First-principles data

With DFT-PBE, we obtain for ordered CdS0.5Te0.375Se0.125 (space group P3m1) a calculated band gap of 0.17 eV.
Calculations on an ultrathin sheet of WSSe (space group Cm) (2 monolayers) with PBE+D3(BJ) yield a calculated band gap of 1.28 eV. Experimentally, WSSe (P3m1) has an optical gap of 1.84 eV (film, 1 layer, photoluminescence band centre).
With HSE06@PBE, we obtain for Zn2MgO3(010) surface (space group Imm2) (t_film = 9.8 Å) a calculated band gap of 3.39 eV. As measured, Zn2MgO3 (alloy, P63mc) has a band gap of 3.99 eV (film, optical transmission).
Calculations on a (0001) slab of MgSnO3 (magnesium metastannate) (thickness of about 10 Å, with substitution of the outermost Mg by Zn) with HSEsol yield a calculated band gap of 4.07 eV.
Calculations on GeSiN2O (space group Cc) with r2SCAN+rVV10 yield a calculated band gap of 4.40 eV.
Calculations on ordered In0.5Al0.5N(11-20) surface (space group R3m) (t_film = 6.6 Å) with HSE06@PBE yield a calculated band gap of 2.04 eV. In experiments on In0.5Al0.5N (alloy, wurtzite, P63mc), the optical gap is 2.56 eV (film, sputtered on sapphire, degenerate n-type 10^20-10^21 cm-3, Burstein-Moss shifted).
Calculations on the (100) surface of CdZnO2 (space group Pmn21) (8.5 Å film) with HSE06@PBE yield a calculated band gap of 2.23 eV.
With r2SCAN+SOC, we obtain for the (0001) surface of ThCd3 (space group P63/mmc) (7.3 Å film) a calculated band gap of 0.00 eV.
Calculations on GaAlInScO6 (space group R3) with vdW-DF-cx yield a calculated band gap of 3.00 eV.
Calculations on Al3As2Sb (space group Imm2) with r2SCAN+D3(BJ) yield a calculated band gap of 1.36 eV.
Calculations on tetragonal rutile stannic oxide(110) surface (t_film = 10.1 Å) with DFT-PBEsol yield a calculated band gap of 0.78 eV. In experiments on bulk SnO2 (rutile, P42/mnm), the band gap is 3.8 eV (powder, UV-vis-NIR diffuse reflectance).
With DFT-PBEsol, we obtain for Fe2Sr3O5(010) surface (space group Immm) (t_film = 5.7 Å) a calculated band gap of 0.00 eV.